Simulation summary

Ti (Im-3m) | rev-vdW-DF2 | density of states within about 0.2 eV of the Fermi level 2.201 states/eV per atom | mean Fermi velocity 3.080 10⁵ m/s
ordered GeS$_{0.25}$Se$_{0.75}$ (Pm), at p = 6 GPa | HSE06@PBE | calculated band gap 0.58 eV; vs measured: GeS0.25Se0.75 (alloy, Pnma): band gap 1.27 eV (nanostructure, diffuse reflectance)